Calculated properties

HSE06+D3(BJ) run on rock-salt SrTe (Fm-3m), (110) surface, 7.1 Å film finished: electron affinity = 2.60 eV [experimental value: SrTe (Fm-3m): electron affinity 2.4 eV (temperature dependence of conductivity and thermionic emission)]